Computed values

r2SCAN run on Ga₂CoFe₅ [No. 115] finished: largest local moment = 2.74 μ_B, saturation magnetic polarisation Js = 1.72 T, abs((N_↑ − N_↓)/(N_↑ + N_↓)) at EF = 48 %, min(E_non-FM) − EFM = 89 meV per magnetic atom
AFQMC on cohesion (with the RPA's size correction) run on AgAsO₂ [No. 5] finished: AFQMC atomization energy per atom = 3.75 eV per atom, correlation fraction of the cohesive energy (E_coh^corr/E_coh) = 57 %
the RPA on formation and cohesion (on r2SCAN's orbitals) run on dolomite-type SrSnB₂O₆ (remark: from white Sn) finished: RPA energy of formation ΔEf = -2.676 eV per atom
PBEsol+DMFT at 600 K with a fixed double counting, paramagnetic run on ZrTi3 [P63/mmc] finished: energy gap from paramagnetic DMFT = 0.0 eV, DMFT quasiparticle mass enhancement m*/mb = 1.18, Sommerfeld coefficient γ per formula unit from DMFT = 13.8 mJ/(mol K²), largest instantaneous local magnetic moment along one axis from DMFT = 1.67 μ_B, largest screened local moment along one axis from paramagnetic DMFT = 0.16 μ_B; vs measured: Ti0.75Zr0.25 (alloy, α (hcp), P63/mmc): band gap 0 eV (a metal, no gap)
the RPA on a reaction (on r2SCAN's orbitals, with some energies from r2SCAN) run on Ga₅Ag₆ [No. 8], reaction: emptying_Ga (remark: from its rivals) finished: mean energy to give off all its Ga as a solid by the RPA = 0.07 eV per Ga atom
r2SCAN run on Au₅Ba (112̄1) [No. 191] finished: surface formation energy = 0.70 J/m2
r2SCAN run on In₂LaBr₅ (001) [No. 62] finished: surface formation energy = 0.15 J/m2
r2SCAN run on α-MnTe [No. 194] finished: largest local moment = 4.38 μ_B, saturation magnetic polarisation Js = 0.00 T, min(E_non-FM) − EFM = -151.1 meV per magnetic atom; vs measured: ordered moment 4.35 μB (single crystal, for Mn, single-crystal neutron diffraction at 90 K)
r2SCAN+rVV10 run on boehmite (AlO₂H) [No. 36] finished: net magnetization = 0.00 Bohr magnetons per atom
r2SCAN run on GaNbGe [No. 43] finished: bulk modulus B0 = 148 GPa
r2SCAN run on monoclinic BiSrO₃ finished: ion-clamped dielectric constant (r²SCAN) = 6.97
r2SCAN+rVV10 run on InTeSe [P21/c] finished: E_f = -0.39 eV per atom
r2SCAN run on NiYO₃ [No. 62] finished: D_calc = 6.19 g/cm^3, ΔE vs. competing phases = -50 meV atom⁻¹, cohesive energy Ec = 5.98 eV per atom, Fermi-level density of states = 0.11 per eV per atom
r2SCAN run on Al₁₂Ru [No. 204] finished: average volume per atom = 16.0 Å^3/atom
r2SCAN run on Cu₆SrAs₄ (202̄1) [No. 187] finished: surface formation energy = 0.52 J/m2
r2SCAN run on LaWN3 [R3c] finished: computed direct band gap = 1.65 eV; vs measured: smallest direct gap 2.2 eV (powder)
r2SCAN+rVV10 run on AgIr(SO4)2 [C2/m] finished: shear modulus μ = 27 GPa, Young's modulus of elasticity = 72 GPa
r2SCAN run on LiSiB [No. 186] finished: D_calc = 2.45 g/cm^3, ΔE vs. competing phases = 110 meV atom⁻¹, cohesive energy Ec = 4.25 eV per atom
HSE06 run on RhCoCa₃O₆ [No. 167] finished: computed direct band gap = 1.28 eV
r2SCAN run on CdBeSi₂P₄ [No. 121] finished: net magnetization = 0.00 Bohr magnetons per atom
r2SCAN+rVV10 run on PtCaSb [No. 62] finished: net magnetization = 0.00 Bohr magnetons per atom
r2SCAN run on SrPd2Ge2 [I4/mmm], (105) surface finished: work function = 3.36 eV
r2SCAN run on FeNbSi [No. 62] finished: average volume per atom = 13.9 Å^3/atom
r2SCAN+rVV10 run on Sc₂TeSe₂ [No. 71] finished: average volume per atom = 26.6 Å^3/atom
AFQMC on cohesion (against r2SCAN) run on chalcopyrite AlCuSe₂ [No. 122] finished: AFQMC correction to the cohesive energy = 0.04 eV per atom
r2SCAN run on magnesiochromite (Cr₂MgO₄) finished: bulk modulus B0 = 188 GPa; vs measured: bulk modulus 189 GPa (spinel)
r2SCAN run on Sn₄Zr₅ (112̄0) [No. 193] finished: surface formation energy = 1.54 J/m2
r2SCAN run on tetragonal SnRhMn₂ [No. 119] finished: bulk modulus B0 = 125 GPa
r2SCAN run on Al₂FeO₄ [No. 227] finished: E_f = -2.72 eV per atom; vs measured: formation enthalpy -470 kcal/mol (298 K)
G₀W₀@r2SCAN (with r2SCAN's spin-orbit coupling added) run on Ba2Nb2TeO10 [Pbca] finished: computed spin-orbit-corrected G0W0 minimum direct gap = 5.62 eV, computed Eg,dir − Eg (G0W0+SOC) = 0.02 eV
r2SCAN run on Fe₇Mo₆ μ phase finished: stabilization energy of the lowest collinear or noncollinear state relative to the ferromagnet = 25 meV per magnetic atom
r2SCAN run on Ir₃Sc₄ [No. 148] finished: E_f = -0.96 eV per atom